At the PBE0@PBE level, AlB2N3 in I-4m2 (-0.8% biaxial strain in the (001) plane) shows a theoretical E_g^dir of 5.743 eV. At the MACE-MPA-0 (machine-learned potential) level, LaCuO2 in C2/m shows a volume per atom of 18 Å^3/atom. In the lab, LaCuO2 (R-3m) shows a volume of 18.10 Å³/atom (diffraction). At the DFT (r2SCAN) level, face-centered cubic palladium shows an intrinsic resistivity at 300 K of 10 μΩ-cm. Experiment gives it a resistivity of 10.8 μΩ cm (293 K). According to DFT (PBEsol), rock-salt TiN in Fm-3m (at 2.5 GPa) has a bulk modulus B_0 of 313 GPa. Measurements on TiN (Fm-3m) at ambient pressure find a bulk modulus of 277 GPa.